GGA-PBEsol predicts that NaCrSe2 (space group R-3m) has a mean electron effective mass of 0.37 m_e.
PBE+D3(BJ) predicts that 1T-vanadium ditelluride (space group P-3m1) has a volume of 23 Å³/atom. Experimentally, VTe2 (C2/m) has a volume of 24.47 Å³/atom (diffraction).
SevenNet-l3i5 (machine-learned potential) predicts that ZrNbN2 (space group P-6m2) (-3% biaxial strain parallel to (0001)) (remark: without LO-TO splitting) has a highest zone-center phonon frequency of 777 cm-1.
GGA-PBEsol gives SiO2 (space group P6222) (+3.6% shear strain between [0001] and [11-20]) a mean distance to the nearest neighbour of 1.619 Å, a shortest distance from Si to its first shell of neighbours of 1.616 Å and a longest distance from Si to its first shell of neighbours of 1.624 Å.
GGA-PBEsol gives Co2AuCu3Sn6 (space group P312) ([11-20] axis strained uniaxially by +2.4%) a lattice constant c of 5.108 Å, a density of 9.150 g/cm³, a mean distance to the nearest neighbour of 2.562 Å, a shortest distance from Co to its first shell of neighbours of 2.554 Å, a longest distance from Co to its first shell of neighbours of 2.651 Å and a mean transverse strain of -0.786 %.
r2SCAN meta-GGA gives Co (space group Im-3m) a volume of 11 Å³/atom. In experiments on Co (Fm-3m), the volume is 11.13 Å³/atom (291 K, diffraction).
HSE06@PBE predicts that SnSi5C6 (space group P3m1) (at 4.5 GPa) has a calculated smallest direct gap of 3.332 eV.
HSE06@PBE predicts that ordered Mg0.5Zn0.5O (space group P3m1) ([0001] axis strained uniaxially by -1.5%) has a calculated smallest direct gap of 3.616 eV. When Mg0.5Zn0.5O (alloy, P63mc) is measured, the band gap is 4.5 eV (film).
PET-OMAD-S (machine-learned potential) predicts that Hf3Zr3C2N2 (space group Pm) (+0.8% biaxial strain in the (010) plane) has an energy relative to the unstrained cell of 1.982 meV/atom and a mean in-plane stress, positive in tension of 2.792 GPa.
GGA-PBE gives ordered Ba0.5Sr0.5ZrO3 (space group Pmm2) a mean electron effective mass of 0.55 m_e.
GGA-PBE predicts that tetragonal rubidium tantalate has a volume of 14 Å³/atom. In the lab, RbTaO3 (C2/m) shows a volume of 16.53 Å³/atom (diffraction).
SCAN gives Pb2Ru2O5 (space group P4/mmm) (remark: doubtful: it includes the strain energy of another functional's geometry) a formation energy of -0.9 eV/atom.
rSCAN predicts that HfTiO4 (space group Pmmm) (-0.75% uniaxial strain along [010]) has a volume of 11 Å³/atom.
RPBE gives SnGeSi4O12 (space group C2) (-2.4% biaxial strain parallel to (001)) a calculated band gap of 3.9 eV.
DFT-LDA predicts that In5AlPSb5 (space group Cm) ([100] axis strained uniaxially by +2%) has a lattice constant a of 19.76 Å, a lattice constant b of 4.427 Å, a lattice constant c of 8.865 Å, a density of 5.462 g/cm³, a mean distance to the nearest neighbour of 2.672 Å and a shortest distance from P to its first shell of neighbours of 2.561 Å.
GGA-PBEsol predicts that gallium phosphide (space group R-3m) ((11-20)-plane biaxial strain: +1%, cell clamped out of plane) has a hole mass (harmonic mean over directions) of 0.208 m_e, an energy relative to the unstrained cell of 2.471 meV/atom and a mean in-plane stress, positive in tension of 1.918 GPa. As measured, unstrained GaP (F-43m) has a hole mass of 0.67 m_e (300 K).
GGA-PBE predicts that Li2PbMgP2O8 (space group P-3) ([11-20] axis strained uniaxially by -0.8%) has an energy relative to the unstrained cell of 0.296 meV/atom and a uniaxial stress, positive in tension of -1.004 GPa.
GGA-PBEsol predicts that LaIr5 (space group P6/mmm) has a lattice constant a of 5.317 Å, a lattice constant c of 4.292 Å, a density of 17.39 g/cm³ and a mean distance to the nearest neighbour of 2.710 Å. In the lab, LaIr5 (P6/mmm) shows a = 5.399, c = 4.203 Å (diffraction).
GGA-PBEsol gives TlYTe2 (space group I4/mcm) (remark: without LO-TO splitting) a highest zone-center phonon frequency of 185 cm-1.
MACE-MPA-0 (machine-learned potential) predicts that Ti4Co7Ge6 (space group Im-3m) (+4.5% shear deformation between [110] and [001]) has an energy relative to the unstrained cell of 8.433 meV/atom and a shear stress of 4.522 GPa.
GGA-PBEsol predicts that AgAu6Sn5 (space group P3m1) has a volume of 21 Å³/atom.
PET-OMat-S (machine-learned potential) gives IrNi2AgAl4 (space group P4/mmm) a lowest optical phonon at the zone centre (negative if imaginary) of 78.10 cm⁻¹.
GGA-PBEsol predicts that MoRu (space group P-6m2) (-0.8% biaxial strain parallel to (0001)) has a lowest optical phonon at the zone centre (negative if imaginary) of 142.1 cm⁻¹.
GGA-PBEsol predicts that ScInGa2O6 (space group R3) (at 3 GPa) (remark: doubtful) has a hole mass (harmonic mean over directions) of 1.899 m_e.
r2SCAN meta-GGA gives NaVOF3 (space group C2/m) a largest spin moment on one atom of 1.080 μB.
MACE-MPA-0+D3(BJ) (machine-learned potential) predicts that Te3O4 (space group Pmmm) (at 6 GPa) has a volume of 20 Å³/atom.
DFT-LDA gives ordered ZrS1.5Te0.5 (space group Pmn2_1) (-3% biaxial strain parallel to (010)) a volume of 22 Å³/atom.
AM05 gives TaPO (space group P2_1/c) a density of states within about 0.4 eV of the Fermi level of 0.381 states/eV per atom.
r2SCAN meta-GGA gives GST124 (space group R3m) (remark: doubtful: it includes the strain energy of another functional's geometry) a formation energy of -0.1 eV/atom. Measurements on GeSb2Te4 (layered tetradymite-like, R-3m) find a formation enthalpy of -79.14 kJ/mol (298 K, silver-saturated, extrapolated from 455-505 K, EMF of galvanic cells).
PBE+D3(BJ) gives HfReS2Se2 (space group P3m1) a density of states within about 0.2 eV of the Fermi level of 0.530 states/eV per atom.
GGA-PBEsol gives WNi (space group P4/mmm) (+0.8% biaxial strain in the (001) plane) (remark: without LO-TO splitting) a highest zone-center phonon frequency of 219 cm-1.
r2SCAN meta-GGA predicts that VCuCl2F (space group C2/m) (4.5 GPa) has a volume of 16 Å³/atom.